Computed values

optB88-vdW run on Al4N3P [Pm, No. 6] finished: calculated lowest direct bandgap = 0.624 eV
GW (G₀W₀@PBEsol) run on YAl3O6 [C2/m, No. 12], (001) plane strained biaxially by -3.6% finished: calculated lowest direct bandgap = 7.191 eV
HSE06 hybrid DFT run on SrPbZrTiO6 [I-4, No. 82] finished: calculated lowest direct bandgap = 3.931 eV
revPBE run on trigonal Te, +1.2% [0001] uniaxial strain (remark: doubtful: the gap is so narrow that the bands may be crossed or inverted) finished: calculated lowest direct bandgap = 0.142 eV [experiment: unstrained Te (P3121): band gap 0.33 eV (0 K)]
PBE0@PBE run on α-BeCl2 [Ibam, No. 72] finished: calculated lowest direct bandgap = 8.795 eV
HSE06@PBE run on Ta2O5 [Pbam, No. 55] finished: calculated lowest direct bandgap = 4.764 eV [experiment: Ta2O5 (Amm2): band gap 4.0 eV (powder, diffuse reflectance)]
PBE0@PBE run on pyrochlore Y2Zr2O7, (001) plane strained biaxially by -0.8% finished: calculated lowest direct bandgap = 5.322 eV
DFT-LDA run on MoSSe [Cm, No. 8], (100) plane strained biaxially by +1.5% finished: calculated lowest direct bandgap = 1.090 eV
DFT (PBEsol) run on 2H-AlN, (0001) plane strained biaxially by +1.2% finished: calculated lowest direct bandgap = 3.851 eV [experiment: unstrained AlN (adamantine, P63mc): band gap 6.2 eV (300 K)]
PBE0@PBE run on Ga4TeSe2S [P3m1, No. 156], uniaxial [11-20] strain of +1%, laterally clamped finished: calculated lowest direct bandgap = 1.633 eV
GLLB-SC run on ordered W0.75Mo0.25Se2 [Pmm2, No. 25], +4.5% (010) biaxial strain, out-of-plane dimension fixed finished: calculated lowest direct bandgap = 1.212 eV
DFT-LDA run on SiWO5 [I4mm] finished: calculated lowest direct bandgap = 1.764 eV
DFT (PBE) run on ZrSn3S8 [R-3m], -3% uniaxial strain along [0001] finished: calculated lowest direct bandgap = 0.663 eV
DFT (PBEsol) run on ordered W0.5Mo0.5O3 [P21, No. 4] (remark: doubtful: this method may have relaxed the cell to another structure than the given one) finished: calculated lowest direct bandgap = 1.233 eV
DFT (PBE) run on SiO2 [I41/amd, No. 141], under 1.5 GPa pressure finished: calculated lowest direct bandgap = 6.590 eV [experiment: SiO2 (P42/mnm) at ambient pressure: optical gap 8.75 eV (single crystal, 290 K, optical absorption threshold)]
B3LYP run on CdMg2SeTe2 [P3m1, No. 156] finished: calculated lowest direct bandgap = 2.384 eV